Simulation summary

- K2SbF5 (potassium pentafluoroantimonate(III)) (No. 63): r2SCAN meta-GGA volume 17 Å³/atom; vs experiment: volume 17.45 Å³/atom (diffraction)
- Ac1 In1 Te2 (No. 225): r2SCAN+rVV10 volume 33 Å³/atom
- Ac2 Ge1 Pt1 (No. 38): r2SCAN meta-GGA volume 29 Å³/atom
- CoTe (cobalt(II) telluride) (No. 194): r2SCAN meta-GGA volume 19 Å³/atom
- Si4 Ta4 Zr1 (No. 4), no spin: r2SCAN+rVV10 volume 16 Å³/atom
- As1 S1 Ti1 (No. 71): DFT (PBE) volume 17 Å³/atom
- La4 N1 Ni1 (No. 36): r2SCAN meta-GGA volume 27 Å³/atom
- Co1 Ge1 Th1 (No. 62): r2SCAN meta-GGA volume 19 Å³/atom